CaH4C4O6 (C2221): theory against experiment

### Volume
| source | value | notes |
|---|---|---|
| r2SCAN | 9.08 Å³/atom | calculated |
| measured | 9.12 Å³/atom | 293 K, diffraction |
| measured | 9.19 Å³/atom | 298 K, diffraction |